DFT (PBE) predicts that B2 TiRu in Pm-3m (at 6 GPa) has a cell volume per atom of 14.3 Å³ per atom. In the lab, TiRu (Pm-3m) at ambient pressure shows a volume of 14.42 Å³/atom (diffraction).